First-principles data

BEEF-vdW run on tetragonal AuSnBi (I4mm, tetragonal), at the lattice parameters of AgSnBi finished: calculated bandgap = 0.00 eV
MS2 run on trigonal Cu₇Si₂ (P3̄m1, trigonal) finished: calculated bandgap = 0.00 eV
HSEsol run on tetragonal SrPd₂Si₂ (P4/nmm, tetragonal) finished: calculated bandgap = 0.00 eV
SOGGA run on tetragonal Ba₃Sc₂Cr₂As₂O₅ (I4/mmm, tetragonal) finished: calculated bandgap = 0.00 eV
TASK run on rhombohedral Ba₃SiN₃ (R3̄, rhombohedral) finished: calculated bandgap = 0.60 eV
r2SCAN+rVV10 run on Co6NiTa2V2 (P3m1), -4.5% biaxial strain in the (0001) plane, other dimensions held finished: calculated bandgap = 0.00 eV
TM run on orthorhombic AuIn₂ (Pnma, orthorhombic) finished: calculated bandgap = 0.00 eV; vs measured: AuIn2 (Fm-3m): band gap = 0 eV (a metal, no gap)
DFT-r2SCAN run on rhombohedral Hf₂Ti₂NbN₅ (R3̄m, rhombohedral), (0001) biaxial strain, ε = +1.2% finished: calculated bandgap = 0.00 eV
DFT-r2SCAN run on WHf2O6 (C2) finished: calculated bandgap = 1.13 eV
SCAN run on Au3Hg2In3Se8 (P-4), on the lattice of Ag3Hg2In3Se8 finished: calculated bandgap = 0.00 eV
DFT (LDA) run on Sc2Bi2TeSe (P4mm), -1% biaxial strain in the (100) plane finished: calculated bandgap = 0.00 eV
DFT-HSE06 run on orthorhombic PbCd₂STe₂ (Imm2, orthorhombic), (001) biaxial strain, ε = +0.5% finished: calculated bandgap = 1.64 eV
DFT-HSE06 run on cubic ReGe (P2₁3, cubic), at the lattice parameters of MnGe finished: calculated bandgap = 0.00 eV
DFT-PBEsol run on triclinic ordered Ta₀.₂₅Nb₀.₇₅P₂ (P1, triclinic), biaxially strained by +3.6% in the (001) plane, cell otherwise fixed finished: calculated bandgap = 0.00 eV
optB88-vdW+SOC run on cubic Be₅Fe (F4̄3m, cubic) finished: calculated bandgap = 0.00 eV
GAM run on chalcopyrite copper indium diselenide (I4̄2d, tetragonal), +3.6% shear deformation between [001] and [100] finished: calculated bandgap = 0.00 eV; vs measured: unstrained CuInSe2 (chalcopyrite, I-42d): band gap = 1.04 eV (single crystal, 300 K, spectroscopic ellipsometry)
B3LYP run on PbCd5Se4Te2 (P3m1) finished: calculated bandgap = 1.37 eV
N12-SX run on monoclinic In₂SSeTe (Pm, monoclinic) finished: calculated bandgap = 1.03 eV
DFT-HSE06 run on rhombohedral RbIn₂TiCl₆ (R3, rhombohedral), (0001) biaxial strain, ε = -1.5% (remark: doubtful: the run may have ended in a false, metastable or unconverged electronic or spin state) finished: calculated bandgap = 0.00 eV
PBEsol+DMFT run on tetragonal Sc₂Ni₉Ga (P4/mmm, tetragonal) finished: calculated bandgap = 0.00 eV
rSCAN run on tetragonal Pb₄CdS₃Se₂ (I4/mmm, tetragonal) finished: calculated bandgap = 0.55 eV
OFR2 run on orthorhombic Ag₇In (Fmmm, orthorhombic), at the lattice parameters of Ag₇Al finished: calculated bandgap = 0.00 eV
HSE06+D3 run on Sn4H6Cl10Si4 (P-1) finished: calculated bandgap = 4.27 eV
DFT (LDA) run on tetragonal NpPt₂Ge₂ (I4/mmm, tetragonal) (remark: not the ground state) finished: calculated bandgap = 0.00 eV